{"formula": "LiICl2", "sg": "R-3m", "case": "1.5 GPa", "xc": "PET-OMat-S+D3(BJ) (machine-learned potential)", "mean atomic volume [A^3/atom]": 27}
{"formula": "MoWS2Se2", "sg": "P-6m2", "case": "+1% biaxial strain parallel to (0001)", "xc": "GFN1-xTB (tight binding)", "mean atomic volume [A^3/atom]": 19}
{"formula": "CuAuCs2O4", "sg": "Amm2", "xc": "LDA+U", "mean atomic volume [A^3/atom]": 21}
{"formula": "Cs2TiF6", "sg": "P-3m1", "case": "+2.4% uniaxial strain along [1-100]", "xc": "PBEsol", "mean atomic volume [A^3/atom]": 18, "measured": "unstrained Cs2TiF6 (P-3m1): volume 18.59 Å³/atom (295 K, diffraction)"}